PET-OMat-S (machine-learned potential) run on L12 NiAu₃ (Pm3̄m, no. 221) finished: volume = 16.2 A^3/atom
r2SCAN meta-GGA run on VCrCl₆, isolated sheet, +0.5% uniaxial strain in its plane, at right angles to a shortest lattice vector (remark: doubtful: the cells may differ in a second way, such as a distortion that only some of them made, so their differences needn't come from the stated change) finished: calculated energy band gap = 0.83 eV
PBE0@PBE run on MgZnO₂ (P3m1, no. 156), +3% biaxial strain in the (0001) plane finished: calculated energy band gap = 4.24 eV [experiment: Mg0.5Zn0.5O (alloy): band gap 4.5 eV (film)]
PET-MAD-S 1.6 (machine-learned potential) run on TiW (P21/m), +1.5% biaxial strain in the (001) plane (remark: without LO-TO splitting) finished: top zone-centre optical mode = 254 cm⁻¹
MACE-MPA-0 (machine-learned potential) run on InPb₄Te₅ (I4/mmm, no. 139), -2% uniaxial strain along [100] finished: volume = 34.4 A^3/atom
DFT (PBE) run on Ga2PSb (R3m) finished: density of states N(E) averaged over approximately E_F ± 0.2 eV = 0.047 states/eV per atom
DFT (PBE) run on InGaSe₂ (P4/mmm, no. 123) finished: density of states N(E) averaged over approximately E_F ± 0.2 eV = 0.425 states/eV per atom
PET-OMat-S (machine-learned potential) run on Ni₃Sn₂Bi₂ (C2/m, no. 12), -1% biaxial strain in the (010) plane finished: volume = 19.5 A^3/atom
PBE+U run on K₂MnCo₂O₄ (Cc, no. 9) finished: formation enthalpy = -1.53 eV/atom
PET-OMat-S (machine-learned potential) run on Cr₃Fe₃Ge₂ (Amm2, no. 38), +4.5% shear strain between [100] and [010] finished: strain-induced change in total energy = 1.797 meV/atom, shearing stress = 1.024 GPa
DFT (PBEsol) run on B2 AuZn (Pm3̄m, no. 221) finished: density of states N(E) averaged over approximately E_F ± 0.2 eV = 0.238 states/eV per atom, mean magnitude of the group velocity on the Fermi surface = 14.54 10⁵ m/s
CHGNet 0.3.0 (machine-learned potential) run on Li₂NbBiSe₆ (R3̄, no. 148), at 1.5 GPa finished: volume = 24.4 A^3/atom
r²SCAN+rVV10 run on Ga2SeS (P-6m2), -2.4% biaxial strain in the (0001) plane finished: a = 3.579 Å, unit-cell parameter c = 16.04 Å, mass per unit volume = 4.676 g cm⁻³, average nearest-neighbor distance = 2.370 Å, shortest bond length from Ga to its first coordination sphere = 2.329 Å, maximum first-shell Ga–neighbour separation r_max = 2.436 Å
HSE06@PBE run on 2H β-GaSe finished: calculated energy band gap = 1.60 eV [experiment: band gap 2.0 eV]
DFT-LDA run on ZrTiPb2 (Pmma), +1% uniaxial strain along [100] finished: maximum first-shell Ti–neighbour separation r_max = 3.319 Å, mean transverse normal strain = -0.390 %
vdW-DF2 run on MgAl₂SnO₆ (P3̄m1, no. 164), -2% biaxial strain in the (0001) plane finished: strain-induced change in total energy = 9.137 meV/atom, average in-plane stress (σ_xx + σ_yy)/2 (tensile > 0) = -6.153 GPa
RPBE run on MnFe₂CoNi₈ (C2/m, no. 12), +2% uniaxial strain along [100] finished: magnetic moment per atom = 1.31 Bohr magnetons per atom
LAK run on Pd₇Al₂Ga₂ (P6̄m2, no. 187) finished: density of states N(E) averaged over approximately E_F ± 0.4 eV = 0.360 states/eV per atom
mBJ run on MgCdPb₂O₄ (Pm, no. 6), +3.6% shear strain between [001] and [010] finished: calculated smallest direct gap = 2.954 eV
PET-OMAD-S (machine-learned potential) run on InYAlN₃ (Cm, no. 8) (remark: without LO-TO splitting) finished: top zone-centre optical mode = 718 cm⁻¹
DFT (PBEsol) run on MgHgTe₂ (Fd3̄m, no. 227) finished: volume = 26.9 A^3/atom
DFT (PBE) run on ZrGeO4 (I-4m2) finished: mass per unit volume = 4.916 g cm⁻³, average nearest-neighbor distance = 1.952 Å, a = 3.859 Å, unit-cell parameter c = 10.34 Å, average Ge-site bond length (6 nearest neighbors) = 1.950 Å
DFT (PBEsol) run on In₂GaAlO₆ (Cm, no. 8), -3% biaxial strain in the (001) plane, other dimensions held finished: strain-induced change in total energy = 19.58 meV/atom, average in-plane stress (σ_xx + σ_yy)/2 (tensile > 0) = -8.874 GPa
DFT (PBEsol) run on InAlGa₂O₆ (R3, no. 146) finished: calculated smallest direct gap = 2.887 eV